Task: estimate the SevenNet-0 (machine-learned potential) result for Ta2Nb4CN2 (C2).
Answer: volume per atom 13.9 Å^3/atom

Q: What does HSE give for Zn7S3Te4 (Imm2) (+4.5% shear strain between [001] and [100])?
A: The calculated band-gap energy is 1.53 eV.

Task: estimate the SOGGA result for indium monophosphide (InP) (I4/m) (at a pressure of 2 GPa).
Answer: volume per atom 20.0 Å^3/atom
Experiment gives InP (F-43m) at ambient pressure a volume of 25.41 Å³/atom (diffraction).

Task: estimate the r²SCAN result for LiO (C2/m) (-1.2% uniaxial strain along [010]).
Answer: a 5.645 angstrom, unit-cell parameter b 3.435 angstrom, lattice parameter c 3.874 angstrom, crystal density 2.192 g/cc, avg. NN distance rNN 1.726 angstrom and minimum first-shell distance around O 1.515 angstrom
Experimentally, unstrained LiO (P63/mmc) has a density of 2.31 g/cm³.